Calculated properties

With PBE, we obtain for BeSc2P2Te in P-6m2 (on the lattice of BeSc2P2Se) (remark: without LO-TO splitting) a highest zone-center phonon of 953 cm-1.
Calculations on ordered HgS0.5Se0.5 in P63mc with PBE (remark: without LO-TO splitting) yield a highest zone-center phonon of 238 cm-1.
Calculations on KLaHf2O6 (potassium lanthanum hafnium oxide) in I-42m with r²SCAN+D3(BJ) (remark: without LO-TO splitting) yield a highest zone-center phonon of 819 cm-1.
With PBEsol, we obtain for TiS (titanium sulfide) in P-6m2 (uniaxially strained by -2% along [0001]) (remark: without LO-TO splitting) a highest zone-center phonon of 398 cm-1.
Calculations on TlSe-type TlInS2 in I4/mcm (+3% shear strain between [001] and [100]) with PET-OMAD-S (machine-learned potential) (remark: without LO-TO splitting) yield a highest zone-center phonon of 329 cm-1.
Calculations on antifluorite Mg2Sn in Fm-3m (under 1 GPa) with PBE (remark: without LO-TO splitting) yield a highest zone-center phonon of 250 cm-1. Experiment gives Mg2Sn (antifluorite, Fm-3m) at ambient pressure a highest zone-centre phonon of 221 cm⁻¹ (ceramic, 300 K, Raman spectroscopy).
Calculations on In2GaAs3 (indium gallium arsenide) in I-4m2 (-2.4% (001) biaxial strain) with PBE (remark: without LO-TO splitting) yield a highest zone-center phonon of 245 cm-1.
Calculations on Ge3N4 in P31c (+1% (0001) biaxial strain) with LDA (remark: without LO-TO splitting) yield a highest zone-center phonon of 886 cm-1. Experiment gives unstrained Ge3N4 (Fd-3m) a highest zone-centre phonon of 854 cm⁻¹ (polycrystal, Raman).
With SevenNet-0+D3(BJ) (machine-learned potential), we obtain for MgZnCo4O8 in F-43m (remark: without LO-TO splitting) a highest zone-center phonon of 681 cm-1.
With SevenNet-l3i5 (machine-learned potential), we obtain for 2H delafossite AuAlO2 (remark: without LO-TO splitting) a highest zone-center phonon of 649 cm-1.
Calculations on α-Sr3P2O8 in R-3m (+1.6% biaxial strain in the (0001) plane) with LDA (remark: without LO-TO splitting) yield a highest zone-center phonon of 1052 cm-1. Experiment gives unstrained Sr3P2O8 (R-3m) a highest zone-centre phonon of 1071 cm⁻¹ (powder, Raman).
Calculations on LaFeSi (lanthanum iron silicide) in P4/nmm (+1% [110] uniaxial strain, lateral dimensions fixed) with PBEsol (remark: without LO-TO splitting) yield a highest zone-center phonon of 383 cm-1.
Calculations on TaNbRu6 in P4/mmm with PBEsol (remark: without LO-TO splitting) yield a highest zone-center phonon of 219 cm-1.
With PET-MAD-S 1.6 (machine-learned potential), we obtain for ordered Ta0.5Nb0.5N in P-6m2 (remark: without LO-TO splitting) a highest zone-center phonon of 819 cm-1.
Calculations on Li2HgSiTe4 in I-42m with MACE-MPA-0+D3(BJ) (machine-learned potential) (remark: without LO-TO splitting) yield a highest zone-center phonon of 364 cm-1.
With PBEsol, we obtain for Ti3SnO8 (titanium tin oxide) in Immm (remark: without LO-TO splitting) a highest zone-center phonon of 775 cm-1.